First-principles data

Task: estimate the DFT-PBEsol result for a neutral vacancy on the N sublattice (V_N) (next to 2 In, 3 Sc and 1 Y) in InSc4YN6 in Pm (simulation box of 24 atoms).
Answer: theoretical largest eigenvalue gap in the neighborhood of the Fermi level 0.306 eV and theoretical HOMO-LUMO energy gap ΔE_HL 0.000 eV

Task: estimate the r²SCAN+D3(BJ) result for substitutional O on the F site (O_F) in CuSrF4 in I4/mcm (1 of 16 replaced).
Answer: theoretical largest eigenvalue gap in the neighborhood of the Fermi level 2.567 eV and theoretical HOMO-LUMO energy gap ΔE_HL 0.631 eV

As measured, CuBS2 (I-42d) has an optical gap of 3.61 eV (at an unstated temperature, by diffuse reflectance, on a powder).
Task: estimate the DD-r²SCANH result for substitutional C on the B site (C_B) in chalcopyrite CuBS2 (1 of 10 replaced).
Answer: theoretical largest eigenvalue gap in the neighborhood of the Fermi level 1.206 eV, theoretical HOMO-LUMO energy gap ΔE_HL 1.004 eV, net spin magnetic moment per cell 1 μB and maximum site-projected spin moment 0.179 μB

Measurements on undoped LuVO4 (I41/amd) find a band gap of 3.87 eV (luminescence excitation spectra).
Q: What does optB88-vdW give for Ir substituting for V in zircon-type LuVO4 in I41/amd (1 in 6)?
A: The theoretical largest eigenvalue gap in the neighborhood of the Fermi level is 1.399 eV and the theoretical HOMO-LUMO energy gap ΔE_HL is 0.481 eV.